Computed values

* intermetallic Zr3NbAl8 in R3m: r2SCAN elastic constant C11 259 GPa, elastic constant C12 60.4 GPa, elastic constant C13 65.0 GPa, elastic constant C33 254 GPa, elastic constant C44 104 GPa, elastic constant C14 6.0 GPa
* Ba3MnSb2O9 in P-3m1: r2SCAN+U shifted to the HSE06 gap static refractive index n(0) 2.10, ion-clamped dielectric constant 4.42, optical constant n at 589 nm 2.17, birefringence Δn at long wavelengths 0.042, birefringence (λ = 589 nm) 0.159, direct optical absorption onset E_onset at 1 μm⁻¹ 1.59 eV
* LaYZn2Ge2 (lanthanum yttrium zinc germanide) in P63/mmc: r2SCAN V/N 21.6 Å³ per atom
* DyP (dysprosium phosphide) in Fm-3m: r2SCAN number of 5d electrons per dysprosium atom in filled states 2.0, number of 3p electrons per phosphorus atom in filled states 4.0, occupied P 3p band centre relative to EF -2.20 eV
* intermetallic Nb2MnGa3 in R-3m: r2SCAN magnetic moment per atom 0.00 μB/atom
* KAg2LaCl6 in R3: r2SCAN+rVV10 hole effective mass in the ab plane 1.7 m_e, hole effective mass along c 1.1 m_e
* CrPSe2S2 in C2/m: r2SCAN+rVV10 EFG Vzz (Se) 42.5 ×10²¹ V/m², asymmetry parameter η of the Se EFG tensor 0.51
* Ag9Ga2Sn in P4/mmm: r2SCAN number of 4d electrons per silver atom in filled states 9.8, occupied Ag 4d band centre relative to EF -5.08 eV, number of 4s electrons per gallium atom in filled states 1.5, occupied Ga 4s band centre relative to EF -6.36 eV, number of 4p electrons per gallium atom in filled states 2.5, occupied Ga 4p band centre relative to EF -3.34 eV
* Pb3UO6 (lead uranium oxide) in Pnma: r2SCAN V/N 17.6 Å³ per atom [observed: volume = 17.39 Å³/atom (diffraction)]
* intermetallic Hf2VGa2 in P4/mbm: r2SCAN worst-axis ρ0λ 69.5 ×10⁻¹⁶ Ω m²
* PdPtZn6 in Fmmm: r2SCAN mean atoms-in-molecules (AIM) charge on Pd -0.50 e, mean atoms-in-molecules (AIM) charge on Pt -0.97 e, mean atoms-in-molecules (AIM) charge on Zn 0.25 e
* SrRh2SnSb (strontium rhodium tin antimonide) in P4/nmm: r2SCAN E_form -0.75 eV/atom